Calculated properties

BaCa2MgO [P4/mmm] / r²SCAN / V/N 28 Å³ per atom
magnesite (MgCO3) [R-3c], under uniaxial strain of -1.5% in the [1-100] direction / GLLB-SC / calculated band gap 8.5 eV
K3HCl2 [P-3m1], on the lattice of Rb3HCl2 / GGA-PBEsol / static k value 11
Cu3TaSe2Te2 [Cmm2] / LDA / V/N 23 Å³ per atom
Zr4TiGa [P4/mmm] / r²SCAN / enthalpy of formation -0.1 eV/atom
BaPd [P63/mmc] / HSE03 / lowest optical-branch frequency at the BZ center (negative for an imaginary mode) 55.88 cm⁻¹
Pd3CuIn2 [P4/mmm] / LAK / V/N 17 Å³ per atom
Y4Ga2N [I4/mmm] / rVV10 / D(E) averaged from about 0.2 eV below to about 0.2 eV above E_F 0.506 states/eV per atom
Sr2Ni3P4 [P-4m2] / GGA-PBEsol / calculated band gap 0.0 eV
SnGe4C [I-4m2], +1.5% (001) biaxial strain / v2-sregTM (remark: doubtful: the average over energy may be far from the value at the Fermi level itself, and can even change the other way) / D(E) averaged from about 0.2 eV below to about 0.2 eV above E_F 0.187 states/eV per atom
Sc2InYN4 [C2/m] / r²SCAN / electron band mass 0.43 m₀
BaV2As2O11 [R-3m], using the BaTa2As2O11 cell parameters / HSE / lowest optical-branch frequency at the BZ center (negative for an imaginary mode) -683.6 cm⁻¹
VW [Cmme] / r²SCAN / density 13.28 g cm⁻³ / average nearest-neighbor distance 2.583 angstrom / lattice parameter along the a axis 3.111 angstrom / lattice parameter b 4.428 angstrom / cell length c 8.524 angstrom / mean bond length between the V site and its 14 nearest neighbours 2.820 angstrom
La2Si2Te [R-3m] / HSE / enthalpy of formation -1.2 eV/atom
Hf2TaNbC4 [Cmmm] / WC / D(E) averaged from about 0.2 eV below to about 0.2 eV above E_F 0.288 states/eV per atom
NaTbO2 [I41/amd], -0.5% (001) biaxial strain / r²SCAN / net spin moment 1.5 μ_B/atom
ordered ZnSe0.5Te0.5 [R3m] / PET-MAD-S 1.6 (machine-learned potential) (remark: without LO-TO splitting) / maximum zone-center phonon frequency (no LO-TO splitting) 224 cm⁻¹
1T-PtS2 / LDA (remark: doubtful: it relaxed to a cell whose proportions differ from the given one's by over 8%; without LO-TO splitting) / maximum zone-center phonon frequency (no LO-TO splitting) 338 cm⁻¹ [experimental value: PtS2 (P-3m1): highest zone-centre phonon = 343 cm⁻¹ (film, Raman)]
BaSr3Mg2As3P [Cm] / r²SCAN / hole effective mass (harmonic mean over directions) 0.506 m₀ / highest phonon frequency at q = 0 for the cell used in the calculation 292.0 cm⁻¹ / mixing energy relative to BaSr3Mg2As4 and BaSr3Mg2P4 in the Cm structure -2.731 meV/atom
MgHf3N [Pm-3m] / PET-OMAD-S (machine-learned potential) / isotropic aggregate V_P 4.460 km/s / v_t (polycrystal) 2.417 km/s / Debye characteristic temperature from elastic data 310.4 K
BaCaSnO4 [Cmcm] / rigid-ion Morse (force field) / lowest optical-branch frequency at the BZ center (negative for an imaginary mode) -138.2 cm⁻¹
Hf4Nb3 [I4/mmm] / HSE / calculated band gap 0.0 eV
ZrTe [P4/nmm], -1.2% (001) biaxial strain / r2SCAN+D3(BJ) / lattice parameter along the a axis 3.731 angstrom / cell length c 7.103 angstrom / density 7.351 g cm⁻³ / average nearest-neighbor distance 2.921 angstrom / minimum first-shell coordination distance d_min of Zr 2.921 angstrom / longest Zr bond length in the first coordination shell 3.196 angstrom
WTi3Si3Ge [Pm] / HSE (remark: doubtful: it includes the strain energy of another functional's geometry) / enthalpy of formation -0.4 eV/atom
Ni2PtMn [P4/mmm] / RPA@PBEsol (remark: doubtful: it includes the strain energy of another functional's geometry) / enthalpy of formation -0.3 eV/atom
BiSCl [P3m1] / HSE06+D3(BJ) / V/N 27 Å³ per atom [experimental value: BiSCl (Pnma): volume = 25.79 Å³/atom (diffraction)]
CsIF [I4/mmm] / GGA-PBEsol / hole effective mass (harmonic mean over directions) 1.435 m₀ / Hill-averaged shear modulus G_H 6.86 GPa / isotropic Young's modulus in the Voigt–Reuss–Hill (VRH) scheme 18.33 GPa / elastic tensor component C11 23.80 GPa / elastic tensor component C12 9.83 GPa
Al3SbS4Se2 [Cm] / HSE / calculated lowest direct band-gap energy E_dir 3.101 eV
K2AgRhH6 [P-3m1] / GGA-PBEsol / V/N 15 Å³ per atom
Y3Au2In [P4/mmm], +1% (100) biaxial strain / r²SCAN / calculated band gap 0.0 eV
Ba3GaO5 [I4/mcm] / WC / D(E) averaged from about 0.4 eV below to about 0.4 eV above E_F 1.007 states/eV per atom
ordered PdIn0.5Al0.5 [P4/mmm] / GGA-PBEsol / (ρλ)_ab 8.630 10⁻¹⁶ Ω m² / ρλ along the c-axis 11.67 10⁻¹⁶ Ω m² / Poisson's ratio from the Hill-averaged bulk and shear moduli 0.360 / isotropic aggregate V_P 4.708 km/s / v_t (polycrystal) 2.204 km/s / Debye characteristic temperature from elastic data 295.5 K